Calculated properties

In the lab, Pb3Y (Pm-3m) shows a volume of 27.89 Å³/atom (diffraction). With DFT-r2SCAN, we obtain for Pb3Y in No. 221 an average volume per atom of 28.7 Å³ per atom. Calculations on Ag3Cu2Rh4 in No. 71 with DFT-PBEsol yield a ΔE_f of 0.24 eV/atom. Calculations on a neutral Se-on-Ni antisite (4-fold site) in PdNi5Se8 in I-4m2 (28-atom cell) with DFT-HSE06 yield an electronic density of states near the Fermi level (within about 0.4 eV) of 0.390 states/eV per atom. With DFT-PBEsol, we obtain for substitutional Ni on the Cu site (Ni_Cu) (site 1 of 4) in Sn5Cu4Au2Pd in No. 156 (1 in 12) (remark: doubtful) a ΔE_sub of -0.55 eV. With DFT-PBEsol, we obtain for BaNi2P4 in I4/mmm an electronic density of states near the Fermi level (within about 0.4 eV) of 0.382 states/eV per atom. With r2SCAN+SOC, we obtain for V4ZrHf in No. 216 an electronic density of states near the Fermi level (within about 0.4 eV) of 1.990 states/eV per atom. Calculations on Rh4Mg8Ca in No. 139 with DFT-PBEsol yield a ΔE_f of -0.33 eV/atom. Calculations on RhLaBa2(100) in No. 129 (6.1 Å film) with vdW-DF-cx (remark: doubtful) yield an E_vac − E_F of 0.99 eV. With RPA@r2SCAN, we obtain for TiCr5Si2 in P-4m2 a ΔH_mix relative to Ti3Si (Pm-3n) and Cr3Si (Pm-3n) of -20.80 meV per atom. With DFT-PBEsol, we obtain for C15 NbCr2 in Fd-3m an electronic density of states near the Fermi level (within about 0.4 eV) of 1.126 states/eV per atom. With r2SCAN+D3(BJ), we obtain for an isolated sheet of InSbTe3 in No. 10 (1 layer) (remark: doubtful: the k-mesh, or the interpolation on it, may be too coarse) an electronic density of states near the Fermi level (within about 0.2 eV) of 0.408 states/eV per atom. With r2SCAN+SOC, we obtain for substitutional Mo on the Zr site (Mo_Zr) (site 2 of 4) in Zr5Te6 in No. 164 (1 in 15) an electronic density of states near the Fermi level (within about 0.4 eV) of 0.597 states/eV per atom. In the lab, Rh7Sc4Ge6 (Im-3m) shows a = 8.126 Å (U4Re7Si6 type). With DFT-r2SCAN, we obtain for Rh7Sc4Ge6 in No. 229 a unit-cell parameter a of 8.122 Å. Calculations on a neutral Mg interstitial in Mg6NiO8 in Fm-3m (30-atom cell) with MS0 yield a net μ_spin per cell of 2 μB and a largest single-site spin moment (m_max) of 0.923 μB. Calculations on Ga3RhCa(100) in No. 107 (10.5 Å film) with r2SCAN+rVV10 yield a calculated band gap of 0.00 eV. Calculations on substitutional Te on the P site (Te_P) in a sheet of RhPCl2 (1 in 9) with AM05 yield a net μ_spin per cell of 0.998 μB and a largest single-site spin moment (m_max) of 0.283 μB.